First-principles data

Crystal, Space group, Case, expt., Functional, Remark, Result
Cd2ICl5, C2, -, -, GGA-PBEsol, -, "highest Γ-point phonon frequency of the simulation cell 274.9 cm-1; energy of mixing ΔE_mix (reference states: CdI3 and CdCl3, both in space group C2) -90.19 meV atom⁻¹"
InAl5As3Sb3, P3m1, ε_biax = -0.5% in the (11-20) plane, -, PET-OMAD-S (machine-learned potential), -, average volume per atom 26.7 Å3/atom
BeZn3Se4, Pm, -, -, HSE06 hybrid DFT, -, calculated band-gap energy 2.93 eV
Ti4V2CN, P-3m1, -, -, GGA-PBEsol, -, electronic DOS in a window of about ±0.2 eV centered on the Fermi energy 1.135 states/eV per atom
Ba3Ca3Bi2SbH3, R32, at 4 GPa, -, GGA-PBEsol, -, lowest ω_opt(Γ) (< 0 if imaginary) 44.05 cm-1
Mg2CdCuS4, R3m, -, -, r2SCAN meta-GGA, -, theoretical density 4.176 g/cm3; mean nearest-neighbour distance 2.572 Å; cell length a 3.666 Å; lattice constant c 36.16 Å; mean distance d_avg of the 6 nearest atoms from the Cu site 2.505 Å
CsKAgSb, Ama2, -, -, GAM, -, "harmonic average of the effective mass of holes over crystal directions 1.409 m_0; highest Γ-point phonon frequency of the simulation cell 153.4 cm-1; energy of mixing ΔE_mix (reference states: K2AgSb and Cs2AgSb, both in space group Cmcm) 20.05 meV atom⁻¹"
SiSSe, Ima2, "+2% biaxial strain in the (010) plane, other dimensions held", -, HSE06+D3, -, calculated band-gap energy 3.56 eV
La3Fe6Si2Ge, C2/m, -, -, GGA-PBEsol, doubtful: it relaxed to a cell whose proportions differ from the given one's by over 8%, "energy of mixing ΔE_mix (reference states: LaFe2Si and LaFe2Ge, both in space group R-3m) -0.711 meV atom⁻¹; Poisson's ratio (Voigt–Reuss–Hill average) 0.317; vL (polycrystal) 5.001 km s⁻¹; transverse wave speed cT in a polycrystalline solid 2.587 km s⁻¹; θD^el 329.3 K"
ScTl2InCl6, R3, uniaxially strained by +3% along [1-100], -, DFT-LDA, -, calculated lowest direct bandgap 2.582 eV
PdNi2InSb, P3m1, at 2.5 GPa, -, r2SCAN meta-GGA, -, volume change -1.771 %
TiCo2Pt, P4/mmm, ε_biax = -0.75% in the (001) plane, -, r2SCAN+rVV10, doubtful, total magnetic moment per atom 0.46 μB per atom
ordered CdS0.75Se0.25, I4/mmm, uniaxially strained by +2% along [100], -, MACE-MPA-0 (machine-learned potential), -, strain energy per atom 2.138 meV atom⁻¹; uniaxial stress σ (positive in tension) 1.543 GPa
ordered Mg0.5Zn0.5O, R3m, ε_biax = +1.2% in the (10-10) plane, "Mg0.5Zn0.5O (alloy, P63mc): band gap 4.5 eV (film)", r2SCAN0, -, calculated band-gap energy 4.36 eV
wurtzite-kesterite Ag2ZnSnS4, -, -, -, PET-OMAD-S+D3(BJ) (machine-learned potential), -, G_VRH 14.68 GPa; VRH-averaged elastic modulus E 41.10 GPa; Poisson's ratio (Voigt–Reuss–Hill average) 0.400; vL (polycrystal) 4.166 km s⁻¹; transverse wave speed cT in a polycrystalline solid 1.700 km s⁻¹; θD^el 205.8 K
SnCdSe2, Pmmn, -, -, optPBE-vdW, doubtful, extinction coefficient at 589 nm 2.440
B3NP2, Imm2, -, -, PET-OMAD-S (machine-learned potential), -, bulk modulus B0 202 GPa
BaIrRhO6, P312, -, -, PBEsol+SOC, -, electronic DOS in a window of about ±0.2 eV centered on the Fermi energy 0.530 states/eV per atom
ordered Ge0.125Si0.875, P3m1, ε_biax = -1% in the (10-10) plane, -, HSE06 hybrid DFT, -, calculated lowest direct bandgap 1.469 eV
HfNbV2C4, Pmm2, -, -, PET-OMAD-S (machine-learned potential), -, average volume per atom 10.2 Å3/atom
Al2ZrO5, Cmcm, -, -, GGA-PBEsol, -, average volume per atom 11.1 Å3/atom
wolframite-type ScTaO4, -, ε_biax = -0.75% in the (010) plane, -, r2SCAN meta-GGA, -, strain energy per atom 1.389 meV atom⁻¹; direction-averaged in-plane stress σip (positive for tension) -2.556 GPa
La2Pt2O3N, Fmmm, -, -, HSE06 hybrid DFT, -, lowest ω_opt(Γ) (< 0 if imaginary) -380.1 cm-1
Pt2GeSi, Fm-3m, -, -, MACE-MPA-0 (machine-learned potential), -, average volume per atom 15.4 Å3/atom
TaNi6Zn, P-6m2, -, -, r2SCAN meta-GGA, -, ρph(300 K) in the ab plane 31.05 μΩ cm; c-axis resistivity due to electron-phonon scattering at 300 K 20.08 μΩ cm; λep 0.157; electronic mean free path at T = 300 K 11.99 nm
black phosphorus (P), -, shear strain of +4.5% between the [100] and [001] directions, "unstrained P (orthorhombic A17 black phosphorus, Cmce): highest zone-centre phonon 467 cm⁻¹ (Raman)", HSE06+D3(BJ), without LO-TO splitting, highest Γ-point phonon frequency 502 cm-1
Ti5Rh4Al, P4/mmm, -, -, MACE-MPA-0 (machine-learned potential), -, average volume per atom 15.1 Å3/atom
Hf2MoC3, C2/m, -, -, r2SCAN meta-GGA, -, calculated band-gap energy 0.00 eV
CaGe4O9, C2, ε_biax = -0.5% in the (010) plane, -, GGA-PBEsol, -, average volume per atom 12.0 Å3/atom
Sr2CaSnSe4, P2/m, -, -, PET-MAD-S 1.6 (machine-learned potential), -, θD^el 276.8 K
BeZn3S3Se, R3m, -, -, SOGGA, -, harmonic average of the effective mass of holes over crystal directions 0.436 m_0
rutile TiO2, P42/mnm, -, "band gap 3.0 eV (rutile, bulk)", TM, -, calculated band-gap energy 1.94 eV